Task: estimate the DFT (LDA) result for InGaZnO4 (R3m) (+0.75% uniaxial strain along [1-100]).
Answer: volume 11.5 Å3/atom

Task: estimate the DFT-r2SCAN result for InSeO₃F (P2₁/m, No. 11).
Answer: volume 15.0 Å3/atom

Task: estimate the BEEF-vdW result for Hg₃ZnS₂Te₂ (Pmm2, No. 25) (under biaxial strain of +2.4% in the (001) plane).
Answer: volume 31.2 Å3/atom

Q: What does PET-MAD-S 1.6+D3(BJ) (machine-learned potential) give for diindium pentatelluride(I) (Cc, No. 9) (remark: doubtful)?
A: The volume is 34.6 Å3/atom.
In the lab, In2Te5 (C2/c) shows a volume of 35.19 Å³/atom (diffraction).

Task: estimate the rev-vdW-DF2 result for Nb₃Se₂Te₄ (P3m1, No. 156) (external pressure of 2 GPa).
Answer: volume 25.5 Å3/atom

Task: estimate the WC result for Pb₂SSe (I4₁/amd, No. 141).
Answer: volume 27.0 Å3/atom

Task: estimate the DFT-PBEsol result for CuPtO₃ (R3̄, No. 148).
Answer: volume 10.6 Å3/atom

Task: estimate the r²SCAN+rVV10 result for Sr2CuO2Cl (R-3m).
Answer: volume 20.9 Å3/atom
As measured, Sr2CuO2Cl (P3121) has a volume of 21.34 Å³/atom (diffraction).